Computed values

Formula  Symmetry  System  Method  Remark  Result  experimental value
trigonal AlBN2(11-20) surface  P3m1  4.3 Å thick  CHGNet 0.3.0 (machine-learned potential)  -  surface formation energy 0.7 J/m²  -
trigonal ReSiTi  P31m  silver at the rhenium position (Ag_{Re}), substitution level 1/9  AM05  -  D(E) averaged from about 0.4 eV below to about 0.4 eV above E_F 0.346 states/eV per atom  -
tetragonal Cu2FN  P-4m2  carbon at the nitrogen position (C_{N}), substitution level 1/8  PBE  -  D(E) averaged from about 0.4 eV below to about 0.4 eV above E_F 0.330 states/eV per atom  -
orthorhombic NbSi6Ta2(001) surface  C222  19.7 Å thick  WC  -  D(E) averaged from about 0.2 eV below to about 0.2 eV above E_F 0.560 states/eV per atom  -
rhombohedral C2ScTa  R-3m  nitrogen at the carbon position (N_{C}), substitution level 1/14  r2SCAN  -  energy of substitution -2.2 eV  -
rhombohedral BiSbSe3  R3m  -  PBE+D3(BJ)  -  bulk modulus B_0 40 GPa  -
alpha-Ge  -  neutral fluorine interstitial defect (F_{i}), 32-atom supercell, referenced to the pure elements  PBEsol  -  formation enthalpy -1.8 eV  -
rutile-type ZrO2  P42/mnm  -  HSE06  -  calculated band-gap energy 5.2 eV  ZrO2 (P21/c): band gap = 5.5 eV
wurtzite InSb(11-20) surface  P6_3mc  7.0 Å thick  PBE+D3  -  EA 4.1 eV  InSb (cubic, F-43m): electron affinity = 4.59 eV
triclinic AlInN10Sc8  P-1  -  PBE  -  hole conductivity effective mass (directional harmonic mean) 0.470 m_0; energy relative to the composition-weighted average of Sc4InN5 and Sc4AlN5 in their C2/m forms 6.906 meV per atom  -
orthorhombic CoSiV(100) surface  Pnma  5.9 Å thick  PBEsol  -  surface formation energy 3.4 J/m²  -
rhombohedral AgGdS2(11-20) surface  R3m  6.6 Å thick  PBE  -  valence band maximum below the vacuum level 4.6 eV  -
monoclinic GeMg2S8SiZn2  C2/m  lithium at the zinc position (Li_{Zn}), substitution level 1/4  PBEsol  -  energy of substitution 0.0 eV  -
tetragonal HfO4W  P-42_1m  -  PBE  -  volume per atom 12 Å3/atom  -
monoclinic Ge2NbSi2W(010) surface  Cm  9.8 Å thick  PBE  -  electron work function 4.5 eV  -
orthorhombic O4RuW  Cmmm  -  PBE  doubtful: it includes the strain energy of another functional's geometry  ΔH_f -1.6 eV per atom  -
cubic Ba2NbO6Y(110) surface  Fm-3m  6.0 Å thick  PBE  -  surface formation energy 1.1 J/m²  -
trigonal GeMgN2(11-20) surface  P3m1  4.9 Å thick  PBE  -  EA 4.4 eV  -
rhombohedral InNaS2  R-3m  -  r2SCAN+D4  -  volume per atom 21 Å3/atom  volume = 20.76 Å³/atom (diffraction)
triclinic NaSb2Te4Tl  P-1  neutral antimony vacancy (V_{Sb}), 32-atom host supercell  PBEsol  -  average outward breathing displacement of the defect's nearest neighbours -0.105 Å; greatest distance moved by any host atom 0.350 Å  -
trigonal As3Ga4Sb  P3m1  germanium at the gallium position (Ge_{Ga}) (site 3 of 4), substitution level 1/16  PBEsol  -  lattice constant a 4.110 Å; lattice parameter c 13.42 Å; mean dopant–neighbour distance over the 4 closest atoms 2.568 Å; per-atom volume change ΔV/V_0 0.553 %  -
monoclinic S2Se2SnZr  P2/m  sheet, 1 monolayer  PBE+rVV10L  doubtful: it includes the strain energy of another functional's geometry  ΔH_f -0.8 eV per atom  -
rhombohedral BiSbSeTe2  R3m  -  r2SCAN+D3(BJ)  -  volume per atom 32 Å3/atom  -
Sr2Ca2SiGe  Pmn21  (100) surface, 9.8 Å film  r2SCAN+rVV10  doubtful: it includes the strain energy of another functional's geometry  surface formation energy 0.9 J/m²  -